crystal & symmetry & case & functional & remark & result & measured \\
\hline
WMoC & No. 29 & - & PET-MAD-S 1.6 (machine-learned potential) & - & Voigt–Reuss–Hill shear modulus 113.8 GPa; Young's modulus (Voigt–Reuss–Hill average) 302.6 GPa; ν$_{H}$ 0.329; polycrystalline P-wave velocity 5.864 km s⁻¹; transverse acoustic velocity v$_{T}$ in polycrystalline form 2.960 km s⁻¹; θ$_{D}$^el 426.5 K & - \\
Y$_{2}$ScGaC$_{2}$O$_{2}$ & No. 10 & - & PBEsol & - & hole effective mass m$_{h}$* harmonically averaged over directions 0.689 m_e; ΔE$_{mix}$ vs. R$\bar{3}$m YScCO and R$\bar{3}$m YGaCO 38.5 meV atom⁻¹ & - \\
Al$_{4}$N$_{3}$P & No. 6 & neutral interstitial F atom (F$_{i}$), supercell of 32 atoms & AM05 & - & calculated electronic gap between occupied and empty levels 0.000 eV & - \\
InBi & No. 129 & Te-for-In substitution (Te$_{In}$), substituted fraction x = 1/16 & HSE06 & - & density of electronic states g(E) within roughly 0.4 eV on either side of the Fermi level 0.283 states/eV per atom & - \\
MgCdCu$_{3}$Si & No. 186 & - & TM & doubtful & density of electronic states g(E) within roughly 0.4 eV on either side of the Fermi level 0.228 states/eV per atom & - \\
Cd$_{2}$SPo & No. 122 & - & HSE06 & - & E$_{f}$ -0.5 eV per atom & - \\
ordered In$_{0.25}$Al$_{0.125}$Ga$_{0.625}$Te$_{0.5}$S$_{0.5}$ & No. 8 & - & HSE06+D3 & - & ΔE$_{mix}$ vs. P3m1 InGa$_{3}$Te$_{2}$S$_{2}$ and P3m1 InAl$_{3}$Te$_{2}$S$_{2}$ -11.81 meV atom⁻¹ & - \\
AgCuS$_{6}$ & No. 2 & neutral antisite Ag on the Cu sublattice (Ag$_{Cu}$), supercell of 32 atoms & HSE06+D3(BJ) & - & density of electronic states g(E) within roughly 0.4 eV on either side of the Fermi level 0.236 states/eV per atom & - \\
Cs$_{3}$IrF$_{6}$ & No. 12 & (010) slab, 6.4 Å thick & SevenNet-l3i5 (machine-learned potential) & - & E$_{surf}$ 0.2 J/m² & - \\
Zr$_{6}$Mn$_{7}$ & No. 166 & - & HSE06 & - & calculated E$_{gap}$ 0.0 eV & - \\
ZrNi$_{2}$Si$_{3}$ & No. 12 & Zn-for-Si substitution (Zn$_{Si}$) (5-fold site), substituted fraction x = 1/24 & PBEsol & doubtful & ΔE$_{sub}$ 2.2 eV & - \\
La2OS2 & Ibam & neutral La interstitial, 30-atom cell & HSE06 & - & calculated maximum gap around the Fermi energy 1.740 eV; calculated electronic gap between occupied and empty levels 0.000 eV & - \\
wurtzite GaN & No. 186 & - & PBEsol & - & unit-cell parameter a 3.183 Å; lattice constant c 5.185 Å & a = 3.18, c = 5.166 Å (hexagonal) \\
Ag & Fm-3m & (311) surface, 7.3 Å film & HSE06 & - & calculated E$_{gap}$ 0.0 eV & bulk Ag (Fm-3m): band gap = 0 eV (a metal, no gap) \\
IrRhCuSi & F-43m & Mn substituting for Cu, 1 in 8 & r2SCAN & - & density of electronic states g(E) within roughly 0.4 eV on either side of the Fermi level 0.354 states/eV per atom; DOS spin polarization near E$_{F}$ 3.00 %; total magnetic moment per cell 4.705 Bohr magnetons; maximum local spin moment 3.859 Bohr magnetons & - \\
ordered MoReS$_{2.5}$Te$_{1.5}$ & No. 6 & neutral Re vacancy defect (Vac$_{Re}$) (4-fold site), supercell of 48 atoms & LDA & - & density of electronic states g(E) within roughly 0.4 eV on either side of the Fermi level 0.366 states/eV per atom & - \\